Simulation summary

formula & symmetry & case & method & volume [Å³/atom] & experiment \\
\hline
cubic CoNbSi & F-43m, no. 216 & - & rSCAN & 14.6 & - \\
Bi2Si2O7 & C2/m & at 3 GPa & optB88-vdW & 13.8 & - \\
monoclinic MgPb2Se4Sn & P2/m, no. 10 & - & DFT (LDA) & 25.8 & - \\
CaRu2BGe2 & P4/mmm & - & SOGGA & 15.4 & - \\
tetragonal KNa2RbSe2 & P4mm, no. 99 & - & DFT-r2SCAN & 30.0 & - \\
orthorhombic CGeSi2 & Pmn21, no. 31 & +2.4% [010] uniaxial strain & DFT-PBEsol & 14.6 & - \\
Ta3Nb4 & I4/mmm & +1.5% biaxial strain in the (110) plane & DFT-PBEsol & 17.7 & - \\
cubic NNi3Pt & Pm-3m, no. 221 & - & DFT-r2SCAN & 10.7 & - \\
cubic SiTi3 & Pm-3n, no. 223 & - & OFR2 & 15.3 & - \\
AgTaF6 & R-3m & - & DFT-r2SCAN & 13.9 & AgTaF6 (P42/mcm): volume 14.98 Å³/atom (diffraction) \\
orthorhombic BaGaZn & Imm2, no. 44 & - & PET-OMat-S (machine-learned potential) & 27.0 & - \\
ceria (CeO2) & Fm-3m, no. 225 & - & PET-OMat-S (machine-learned potential) & 13.6 & volume 13.19 Å³/atom (295 K, diffraction) \\
tetragonal B2NP & I-42d, no. 122 & biaxially strained by -2.4% in the (001) plane & DFT-r2SCAN & 8.3 & - \\
rhombohedral potassium niobate & R3m, no. 160 & biaxially strained by +2% in the (11-20) plane & DFT-r2SCAN & 13.4 & unstrained KNbO3 (P4mm): volume 12.98 Å³/atom (diffraction) \\
tetragonal ClF4NO & I4cm, no. 108 & at 3 gigapascals & vdW-DF-cx & 13.1 & - \\
rhombohedral NiO2Pd & R-3m, no. 166 & biaxially strained by +0.5% in the (0001) plane & DFT-PBEsol & 10.5 & - \\
tetragonal PtRuSc2 & P4/mmm, no. 123 & - & DFT-PBEsol & 16.5 & - \\
tetragonal Ba3BeN2O & P4/mmm, no. 123 & - & DFT (LDA) & 19.7 & - \\
orthorhombic Ba2CoFeMn2P4 & C222, no. 21 & - & r²SCAN+SOC & 18.0 & - \\
orthorhombic InN4ScY2 & Cmmm, no. 65 & - & PET-OMat-S (machine-learned potential) & 13.6 & - \\
tetragonal GeSi6Sn & P-42m, no. 111 & - & DFT-PBEsol & 21.9 & - \\
orthorhombic Ga3InP2Sb2 & Amm2, no. 38 & - & SevenNet-0 (machine-learned potential) & 26.5 & - \\
L10 CuPd & P4/mmm, no. 123 & - & DFT-HSE06 & 13.5 & CuPd (Pm-3m): volume 13.34 Å³/atom (diffraction) \\
POFCl2 & P21/c & at 8 GPa & MACE-MPA-0+D3(BJ) (machine-learned potential) & 16.2 & - \\